Simulation summary

With MS2, we obtain for cubic hafnium dioxide (Fm-3m, #225) (P = 6 GPa) a hole mass (harmonic mean over directions) of 0.697 m_e. Calculations on monoclinic GeHf2N4 (P21/m, #11) (P = 5 GPa) with GLLB-SC yield a computed band gap of 3.2 eV. Calculations on orthorhombic Sc-V-Pt compound ScVPt2 (Amm2, #38) with AM05 (remark: doubtful: it includes the strain energy of another functional's geometry) yield an energy of formation of -0.7 eV per atom. Calculations on TiSi2O6 (C222) (C222 order with 33% unlike pairs) with DFT-LDA yield a density of 2.413 g/cm³, a mean distance to the nearest neighbour of 1.652 Å, a lattice constant a of 5.218 Å, a lattice constant b of 9.017 Å and a lattice constant c of 11.70 Å. With vdW-DF, we obtain for MnPTe3 (C2/m) (-3% biaxial strain in the (001) plane) a density of states within about 0.2 eV of the Fermi level of 0.401 states/eV per atom and a largest spin moment on one atom of 2.673 μB. With rev-vdW-DF2, we obtain for trigonal cadmium scandium tin oxide CdSc2SnO6 (P-3m1, #164) a volume of 13 Å³ per atom. With vdW-DF2, we obtain for cubic magnesium copper oxide MgCu3O4 (P-43m, #215) (remark: doubtful: it includes the strain energy of another functional's geometry) an energy of formation of -1.2 eV per atom. With GGA-PBEsol, we obtain for trigonal EuGeSb2 (P3m1, #156) (fixed EuSiSb2 cell) a net moment of 1.9 μB per atom. With GGA-PBEsol, we obtain for hexagonal scandium manganese cobalt telluride Sc12MnCoTe4 (P-62m, #189) (P = 4 GPa) a lattice constant a of 7.518 Å, a lattice constant c of 7.351 Å, a density of 5.370 g/cm³, a mean distance to the nearest neighbour of 2.761 Å, a shortest distance from Co to its first shell of neighbours of 2.552 Å and a longest distance from Co to its first shell of neighbours of 2.552 Å. With DFT-LDA, we obtain for orthorhombic Mn-Pt-Ni compound Mn2PtNi (Pmmm, #47) ((001) in-plane biaxial strain of +1.5%, no out-of-plane cell relaxation) (remark: doubtful) a lowest optical phonon at the zone centre (negative if imaginary) of 111.8 cm⁻¹. With DFT-LDA, we obtain for trigonal GeBi2Sb2Te7 (P-3m1, #164) an energy of formation of -0.2 eV per atom. With GFN1-xTB (tight binding), we obtain for InGa3N4 (P3m1) (+1% biaxial strain in the (0001) plane, other dimensions held) an energy relative to the unstrained cell of 1.884 meV/atom and a mean in-plane stress, positive in tension of 2.085 GPa. With GGA-PBE, we obtain for HfSnS4 (Cmmm) a density of 5.025 g/cm³, a mean distance to the nearest neighbour of 2.525 Å, a lattice constant a of 8.564 Å, a lattice constant b of 8.715 Å, a lattice constant c of 3.767 Å and a mean distance from the S site to its 3 nearest neighbours of 2.563 Å. With r2SCAN+rVV10, we obtain for trigonal tantalum tin sulfide TaSn2S6 (P-3m1, #164) (fixed TaSn2Se6 cell) a density of states within about 0.2 eV of the Fermi level of 0.292 states/eV per atom. With MACE-MPA-0 (machine-learned potential), we obtain for CaZrO2Se (P4/mmm) a bulk modulus of 98 GPa. Calculations on trigonal cadmium(II) chloride (CdCl2) (P-3m1, #164) with rev-vdW-DF2 yield an energy of formation of -1.2 eV per atom. In experiments on CdCl2 (C19, R-3m), the formation enthalpy is -391.5 kJ/mol (298.15 K). With MACE-MPA-0 (machine-learned potential), we obtain for orthorhombic ordered Sn0.5Ge0.5O2 (Cmmm, #65) ([001]–[010] shear strain: +1.8%) an energy relative to the unstrained cell of 0.912 meV/atom and a shear stress of 1.460 GPa. With DFT-LDA, we obtain for a two-dimensional crystal of ordered BaSn0.5Ge0.5S2 a computed band gap of 0.6 eV. With GGA-PBE, we obtain for rhombohedral ordered Mg0.4Hg0.2Zn0.4O (R3m, #160) a density of 5.742 g/cm³, a mean distance to the nearest neighbour of 2.011 Å, a lattice constant a of 3.319 Å, a lattice constant c of 41.82 Å and a mean distance from the Hg site to its 4 nearest neighbours of 2.271 Å. Calculations on rhombohedral rhenium(VI) chloride (ReCl6) (R-3, #148) (P = 4 GPa) with GGA-PBEsol yield a computed band gap of 0.0 eV. With HSE06 hybrid DFT, we obtain for orthorhombic ordered GeSe0.5S0.5 (Pmc21, #26) a computed band gap of 1.5 eV. Measurements on GeSe0.5S0.5 (alloy, Pnma) find a band gap of 1.38 eV (polarised absorption and photoreflectance). Calculations on trigonal ordered Mg0.375Zn0.625O (P3m1, #156) ((11-20)-plane biaxial strain: -1%) with GGA-PBEsol yield a strain normal to the (11-20) plane of 1.108 %. With GGA-PBE, we obtain for orthorhombic ordered SrZr0.5Ti0.5O3 (Amm2, #38) (initial space group Amm2) (remark: doubtful) a hole mass (harmonic mean over directions) of 1.447 m_e. Calculations on hexagonal ordered Ti0.5Hf0.5N (P-6m2, #187) with PET-OMat-S (machine-learned potential) yield a shear modulus (Hill average) of 85.23 GPa, a Young's modulus (Hill average) of 225.1 GPa, a Poisson's ratio (Hill average) of 0.320, a longitudinal speed of sound in a polycrystal of 6.213 km/s, a transverse speed of sound in a polycrystal of 3.194 km/s and an elastic Debye temperature of 457.2 K. Calculations on monoclinic Mo-Ag compound Mo3Ag (P2/m, #10) (uniaxially strained by -1.5% along [100]) with DFT-LDA yield a longest distance from Mo to its first shell of neighbours of 3.115 Å and a mean transverse strain of 0.637 %. With r2SCAN meta-GGA, we obtain for orthorhombic TiTaGeSi3 (C222, #21) a volume of 15 Å³ per atom. With MACE-MPA-0 (machine-learned potential), we obtain for Zn3CS (Pmmm) (remark: doubtful: it relaxed to a cell whose proportions differ from the given one's by over 8%; without LO-TO splitting) a top optical phonon of 595 cm⁻¹. Calculations on WMo3O12 (Pm) (+3% biaxial strain in the (001) plane) with HSE06@PBE yield a computed smallest direct gap of 4.280 eV. With GGA-PBE, we obtain for orthorhombic Ru-Co compound RuCo3 (Cmmm, #65) a density of states within about 0.2 eV of the Fermi level of 1.566 states/eV per atom, a mean Fermi velocity of 2.640 10⁵ m/s, a spin polarisation near the Fermi level of -28.35 % and a largest spin moment on one atom of 1.700 μB. With PET-OMat-S (machine-learned potential), we obtain for orthorhombic magnesium cobalt oxide MgCoO2 (Pmmm, #47) ((100)-plane biaxial strain: -1%) an energy relative to the unstrained cell of 1.985 meV/atom and a mean in-plane stress, positive in tension of -3.268 GPa. With PET-OMat-S+D3(BJ) (machine-learned potential), we obtain for Cd6ZnS7 (I-4m2) (-1% biaxial strain in the (110) plane) a volume of 24 Å³ per atom. Calculations on rhombohedral ordered Ge0.7Si0.3 (R3m, #160) ((10-10)-plane biaxial strain: +0.8%) with GGA-PBE yield an energy relative to the unstrained cell of 1.406 meV/atom and a mean in-plane stress, positive in tension of 1.238 GPa.